DFT results

r²SCAN+SOC gives the (100) Ag3Al surface (space group C2/m, monoclinic) (t_film = 4.0 Å) (remark: doubtful) an E_vac − EF of 4.26 eV. GGA-PBEsol gives the point defect Ga(In)× (site 1 of 3) in In3Ga4AlP8 (space group Pm, monoclinic) (32-atom supercell, elemental reference states) a defect formation enthalpy ΔHf of -0.44 eV. HSE predicts that 2H-silver aluminate has a lattice parameter a of 2.888 Å, a lattice parameter c of 12.22 Å, a crystal density of 6.279 g/cc, a ⟨dNN⟩ of 1.966 Å and a minimum interatomic distance of 1.920 Å. Measurements on it find a = 2.896, c = 12.219 Å (diffraction). r²SCAN predicts that Ta substituting for Ga in chalcopyrite AgGaS2 (space group I-42d) (1 in 10) has a calculated widest DOS gap near the Fermi level EF of 1.671 eV and a calculated energy gap between occupied and unoccupied states of 0.000 eV. Measurements on undoped AgGaS2 (chalcopyrite, I-42d) find a band gap of 2.55 eV. r²SCAN+D3(BJ) gives the (11-20) InAl2B2As5 surface (space group R3m, rhombohedral) (t_film = 3.8 Å) an electron affinity χ of 3.94 eV. HSEsol predicts that a (100) slab of potassium cuprate(III) (space group Cmcm, orthorhombic) (t_film = 11.2 Å) has an ionization potential (IP) of 5.07 eV. SCAN+rVV10 predicts that the (100) surface of Mg5La2Sc (space group I4/mmm) (12.5 Å film) (remark: doubtful: the cell's symmetry or starting geometry may have kept it from a lower structure) has a DOS within ~0.2 eV of EF of 0.994 states/eV per atom. HSE12s predicts that a freestanding sheet of tungsten dichloride dioxide (space group Cc, monoclinic) (3L) has an electron affinity χ of 5.84 eV. HSE predicts that the (010) surface of MgCdSSe (space group Cm) (6.3 Å film) has an electron affinity χ of 3.32 eV. OFR2 predicts that the point defect Pb(Sn) in Ti2SnN (space group P63/mmc, hexagonal) (1 out of 8) has a DOS within ~0.4 eV of EF of 0.642 states/eV per atom. r²SCAN predicts that LaYAsSb (space group R3m, rhombohedral) has a lattice parameter a of 4.374 Å and a lattice parameter c of 21.56 Å. DFT-LDA predicts that the (010) surface of In2Ga3N3As2 (space group Cm) (7.2 Å film) has an ionization potential (IP) of 5.29 eV. GGA-PBEsol predicts that Pt substituting for Rh in a sheet of RhAlCl6 (1 in 4) has an electron affinity χ of 5.27 eV. HSE gives KNa2YBr3Cl3 (space group P1, triclinic) an E_f of -2.08 eV/atom. PET-OMat-S (machine-learned potential) gives tantalum diarsenide (space group I4/mmm, tetragonal) a lowest ω_opt(Γ) (< 0 if imaginary) of 149.5 cm-1. HSE gives RbScO2 (space group I-42d) a calculated minimum direct energy gap of 4.991 eV. GGA-PBEsol predicts that the (110) Mg3La4Co2 surface (space group P2/m, monoclinic) (t_film = 13.2 Å) has a surface energy γ of 0.96 J/m². r²SCAN predicts that Mn2Se3 (space group R-3, rhombohedral) has a DOS within ~0.4 eV of EF of 0.477 states/eV per atom, a spin polarization around the Fermi energy of 29.72 % and a largest local spin magnetic moment μ_spin of 3.684 μ_B. OFR2 predicts that the point defect Zr(Zn)× in ZrCo2Zn (space group P4/mmm, tetragonal) (32-atom supercell) has a DOS within ~0.4 eV of EF of 0.402 states/eV per atom. GGA-PBEsol predicts that the (110) Ti2VSn surface (space group P4/mmm, tetragonal) (t_film = 9.3 Å) has a calculated bandgap of 0.00 eV. GGA-PBEsol gives LaRhSi (space group P213, cubic) an E_f of -0.96 eV/atom. SevenNet-0 (machine-learned potential) predicts that Sc2Ti2Ni8Al3Ga (space group Cm) has an E_f of -0.62 eV/atom. r²SCAN gives the (100) Au2SnBi surface (space group Pmmn, orthorhombic) (t_film = 4.4 Å) a surface energy γ of 0.54 J/m². HSE gives YTaN2 (space group P63/mmc) a DOS within ~0.2 eV of EF of 0.015 states/eV per atom. HSE gives the (10-10) Cs2SnHgBr6 surface (space group R-3, rhombohedral) (t_film = 9.2 Å) a ⟨dNN⟩ of 2.830 Å, a slab thickness between the outermost nuclei of 9.270 Å and a minimum interatomic distance of 2.495 Å. GGA-PBEsol gives the point defect Pd(Ni) (6-fold site) in YbNi4B (space group P6/mmm, hexagonal) (1 out of 24) (remark: doubtful) a largest local spin magnetic moment μ_spin of 0.253 μ_B. optB88-vdW predicts that a freestanding sheet of SnPt2Se6 (space group P-31m, trigonal) (1 ML) has a me* of 0.71 m₀. r²SCAN+D3(BJ) gives the point defect S(i)× in In2Ga2SSe3 (space group P3m1, trigonal) (48-atom supercell) a largest host-atom relaxation distance of 1.156 Å. HISS gives the point defect Sb(Se) in a sheet of In2S2Se (with 11.1% antimony) (remark: doubtful) a net spin magnetisation per cell of 1 μ_B. WC gives the (11-20) V4AuAsN2 surface (space group P-6m2, hexagonal) (t_film = 7.5 Å) (remark: doubtful: it includes the strain energy of another functional's geometry) a surface energy γ of 2.16 J/m². vdW-DF3-opt2 predicts that the (110) MgAg2Zn surface (space group Fm-3m, cubic) (t_film = 11.3 Å) has a DOS within ~0.2 eV of EF of 0.384 states/eV per atom. r²SCAN+rVV10 gives Ni3Cu (space group P4/mmm, tetragonal) a DOS within ~0.2 eV of EF of 0.946 states/eV per atom, a Fermi velocity averaged over the Fermi surface of 3.078 10⁵ m/s, a spin polarization around the Fermi energy of -67.12 % and a largest local spin magnetic moment μ_spin of 0.777 μ_B.